{"compound": "lanthanum magnesium titanium oxide La4MgTi3O12", "space_group": "No. 2", "method": "HSE06 hybrid DFT", "theoretical minimum direct band gap [eV]": 1.84, "mass density [g/cm³]": 6.16, "energy relative to competing phases [meV/atom]": 3}
{"compound": "SrLa3MgAlO8", "space_group": "No. 38", "method": "the study of doping limits (r2SCAN, against HSE06's band edges)", "p-type Fermi-level pinning energy above the valence-band maximum [eV]": 1.69}
{"compound": "tantalum chromium nitride Ta3Cr3N", "space_group": "No. 227", "system": "neutral V_N defect", "method": "r2SCAN meta-GGA", "change in net magnetic moment per vacancy [μB]": -0.88}
{"compound": "Hg4CdTe5", "space_group": "P3m1", "method": "r2SCAN+rVV10", "mass density [g/cm³]": 7.42, "energy relative to competing phases [meV/atom]": 8, "atomisation energy per atom [eV atom⁻¹]": 1.91, "electronic density of states at the Fermi level N(EF) [per eV per atom]": 0.00}
{"compound": "intermetallic La3Ag3Bi4(321) surface", "space_group": "No. 220", "method": "r2SCAN meta-GGA", "γ_surf [J/m²]": 0.86}
{"compound": "calcium cadmium selenide CaCdSe2", "space_group": "No. 115", "method": "r2SCAN+rVV10", "mass density [g/cm³]": 4.09, "energy relative to competing phases [meV/atom]": 204, "atomisation energy per atom [eV atom⁻¹]": 3.56}
{"compound": "CuInSiS4", "space_group": "No. 82", "method": "HSE06 hybrid DFT", "theoretical energy gap [eV]": 2.72}
{"compound": "La4Ge2Bi", "space_group": "No. 122", "method": "r2SCAN+rVV10", "remark": "the magnetic order is undecided", "largest local moment [μB]": 0.06, "saturation magnetic polarisation Js [T]": 0.03, "modulus of the electron spin polarization P(EF) [%]": 22, "energy of the lowest non-ferromagnetic order relative to the ferromagnetic state [meV per magnetic atom]": 1}
{"compound": "intermetallic TiPd2", "space_group": "No. 139", "method": "DFT (PBEsol)", "average energy of a set of vacancies [eV]": 1.70}
{"compound": "zirconium niobium boride Zr2NbB6", "space_group": "No. 191", "system": "(0001)-oriented surface", "method": "r2SCAN meta-GGA", "remark": "on the Zr side of (0001), nearest to Zr", "dissociative adsorption barrier of gas-phase H2 (r2SCAN) [eV]": 0.14, "r2SCAN saddle-point energy for H2 dissociation [eV]": 0.14}
{"compound": "Y6TeO12", "space_group": "No. 148", "method": "r2SCAN meta-GGA", "bulk modulus B [GPa]": 154}
{"compound": "SrAlSiN3", "space_group": "No. 4", "method": "DD-RSH-CAM with spin-orbit coupling", "theoretical energy gap [eV]": 5.43}
{"compound": "Sr4RuO6", "space_group": "R-3c", "method": "r2SCAN meta-GGA", "shear modulus [GPa]": 56, "Young's modulus (Y) [GPa]": 143}
{"compound": "K2HfBr6", "space_group": "Fm-3m", "method": "r2SCAN+rVV10", "volume [Å3/atom]": 31.9}
{"compound": "Ca2SbH", "space_group": "No. 129", "method": "HSE06 hybrid DFT", "theoretical energy gap [eV]": 1.00}
{"compound": "GeSe2", "space_group": "Fdd2", "method": "DD-r2SCANH with spin-orbit coupling", "theoretical energy gap [eV]": 2.77, "experiment": "GeSe2 (amorphous): optical gap 2.24 eV (298 K, approximate)"}
{"compound": "Rb2Ca(CO3)2", "space_group": "No. 166", "method": "r2SCAN+rVV10", "volume [Å3/atom]": 14.2}
{"compound": "copper indium ditelluride", "space_group": "No. 122", "method": "HSEsol", "volume [Å3/atom]": 29.4, "experiment": "volume 29.33 Å³/atom (diffraction)"}
{"compound": "CuAu-ordered In0.5Ga0.5Sb", "space_group": "No. 115", "system": "Sn_Sb defect", "method": "r2SCAN+rVV10, against HSE06's band edges", "acceptor level above the VBM [eV]": 0.03, "ionisation energy of the defect's deepest level with respect to the closer band edge [eV]": 0.03}
{"compound": "rubidium silver niobium selenide Rb2AgNbSe4", "space_group": "No. 70", "method": "DD-RSH-CAM with spin-orbit coupling", "theoretical DD-RSH-CAM Eg(min. direct) − Eg(fundamental) [eV]": 0.03}
{"compound": "calcium yttrium sulfide CaY2S4", "space_group": "No. 62", "method": "r2SCAN meta-GGA", "vertical energy gap from the conduction band edge to the next band up [eV]": 0.50, "minimum VB1–VB2 splitting over states near the VBM [eV]": 0.00, "hole effective mass in the lightest direction [m_0]": 0.50, "maximum eigenvalue of the hole effective-mass tensor [m_0]": 2.54, "energy separation between the VBM and the opposite-spin valence band edge [eV]": 0.00, "separation ΔE between the top valence band and the next lower band at the hole band edge [eV]": 0.17}
{"compound": "zirconium tin oxide ZrSnO3", "space_group": "No. 148", "system": "Ag_i defect", "method": "r2SCAN+rVV10, against HSE06's band edges", "EC − ED [eV]": 1.42, "acceptor level above the VBM [eV]": 1.68, "ionisation energy of the defect's deepest level with respect to the closer band edge [eV]": 1.42}
{"compound": "AuCu3-type YIn3", "method": "r2SCAN+rVV10", "mass density [g/cm³]": 7.45, "energy relative to competing phases [meV/atom]": -102, "atomisation energy per atom [eV atom⁻¹]": 3.62, "electronic density of states at the Fermi level N(EF) [per eV per atom]": 0.48}
{"compound": "scandium iridium germanide ScIrGe", "space_group": "No. 62", "method": "r2SCAN meta-GGA", "volume [Å3/atom]": 16.7}